## trigonal La6Co2Pd in P-31m, No. 162
HSE12s results
calculated energy band gap: 0.00 eV

## monoclinic AuAlS2 in P2/c, No. 13
mTASK results
calculated energy band gap: 1.77 eV

## FeCu2Al4 in R-3m, (0001) surface, 6.6 Å film
PBEsol+DMFT results
calculated energy band gap: 0.00 eV

## rhombohedral Sc2AsSe in R-3m, No. 166
DFT-HSE06 results
calculated energy band gap: 0.00 eV

## tetragonal NaZnAsO4 in I-4, No. 82, (100) slab, 5.1 Å film
DFT-HSE06 results
calculated energy band gap: 4.88 eV

## orthorhombic Rh2B in Pnnm, No. 58, (001) slab, 4.7 Å film
DFT-r2SCAN results
calculated energy band gap: 0.00 eV

## GeS2 in Fdd2
N12-SX results
calculated energy band gap: 3.71 eV
expt.: GeS2 (amorphous): optical gap 3.07 eV

## monoclinic InGa2Te3 in Cm, No. 8
r2SCAN+rVV10 results
calculated energy band gap: 1.07 eV

## monoclinic CaAl2O4 in P2_1/m, No. 11, (010) slab, 7.5 Å film
DFT (LDA) results
calculated energy band gap: 4.26 eV

## monoclinic Sc2In3GaN6 in C2/m, No. 12, (100) slab, 9.6 Å film
DFT-HSE06 results
calculated energy band gap: 0.31 eV

## Fe4PtNi in Pmmm, (110) surface, 4.2 Å film
DFT-PBEsol results
calculated energy band gap: 0.00 eV

## orthorhombic InGaAs2 in Pmc2_1, No. 26, (010) slab, 21.6 Å film
DFT-PBEsol results
calculated energy band gap: 0.30 eV
expt.: Ga0.5In0.5As (alloy, F-43m): band gap 0.72 eV (polycrystal, 300 K, direct, n = 5e16 to 2.5e18 cm-3, photoconductivity)

## orthorhombic CaNb2Pt2 in Fmmm, No. 69
DFT-r2SCAN results
calculated energy band gap: 0.00 eV

## tetragonal Fe2Pt3Ni in P4/mmm, No. 123
HISS results
calculated energy band gap: 0.00 eV

## triclinic Fe2Co3NiPd2 in P-1, No. 2
DFT-PBEsol results
calculated energy band gap: 0.00 eV

## monoclinic MoW2Mn6Si3 in C2/m, No. 12
DFT-HSE06 results
calculated energy band gap: 0.00 eV

## monoclinic CoRhAs2P2 in Pc, No. 7
DFT-HSE06 results
calculated energy band gap: 0.88 eV

## monoclinic PdPt6 in C2/m, No. 12
PBEsol+DMFT results
calculated energy band gap: 0.00 eV

## tetragonal MoIr2 in I4_1/amd, No. 141, (001) slab, 5.8 Å film
r2SCAN+SOC results
calculated energy band gap: 0.00 eV

## tetragonal MoOI4 in I4/m, No. 87
DFT-HSE06 results
calculated energy band gap: 0.00 eV

## monoclinic ZrGeO4 in P2_1/c, No. 14, (010) slab, 4.7 Å film
r2SCAN+rVV10 results
calculated energy band gap: 3.45 eV

## CrI3 in R-3
PBEsol+DMFT results
calculated energy band gap: 1.27 eV
expt.: CrI3 (R-3): optical gap 1.51 eV (film, 2 layers, 10 K, transmission absorption spectroscopy)

## tetragonal Zr2Co2Au in P4/mbm, No. 127, (100) slab, 6.9 Å film
HSE03 results
calculated energy band gap: 0.00 eV

## Nb3S4 in P-3m1, sheet, 1 layer
rVV10 results
calculated energy band gap: 0.00 eV
expt.: bulk Nb3S4 (P63/m): band gap 0 eV (a metal, no gap)

## tetragonal Zr8Cu in I4/mmm, No. 139
vdW-DF3-opt2 results
calculated energy band gap: 0.00 eV

## tetragonal Cu2ZnHfS4 in P-42m, No. 111
DFT-HSE06 results
calculated energy band gap: 1.99 eV

## hexagonal Ti4SiC2Sb in P-6m2, No. 187, (11-20) slab, 7.8 Å film
HSE12 results
calculated energy band gap: 0.00 eV

## trigonal CuGa3Ge in P3_121, No. 152
optPBE-vdW results
calculated energy band gap: 0.00 eV

## LaY2Sc2, (101) slab, about 12 Å thick (on the ordered crystal's own axes), with Hf for the outermost Sc
DFT-HSE06 results
calculated energy band gap: 0.00 eV

## trigonal Co2GaGe2 in P-3m1, No. 164, (0001) slab, 14.1 Å film
r2SCAN+rVV10 results
calculated energy band gap: 0.00 eV

## tetragonal Y2SbTe in P4/mmm, No. 123, (110) slab, 15.3 Å film
HISS+SOC results
calculated energy band gap: 0.00 eV

## monoclinic Ru2CoNiGe4 in Cm, No. 8, (010) slab, 9.3 Å film
BEEF-vdW results
calculated energy band gap: 0.00 eV